DFT results

La4PtSeS2 (space group Imma), Imma order with 62% unlike pairs by DFT-r2SCAN -> V/N 27.1 Å³/atom
SnCl2 (space group Fm-3m) by r2SCAN+rVV10 -> heat of formation -1.13 eV per atom; vs experimental value: SnCl2 (phase not stated): formation enthalpy = -325.1 kJ/mol (298 K, marked uncertain)
brookite TiO2 (space group Pbca), +1.5% uniaxial deformation along [100] by DFT-PBEsol -> V/N 10.7 Å³/atom; vs experimental value: unstrained TiO2 (Pbca): volume = 10.72 Å³/atom (diffraction)
LiLaSe2 (space group R-3m) by DFT-HSE06 -> lowest Γ-point phonon frequency excluding acoustic modes (imaginary reported as negative) 102.3 cm⁻¹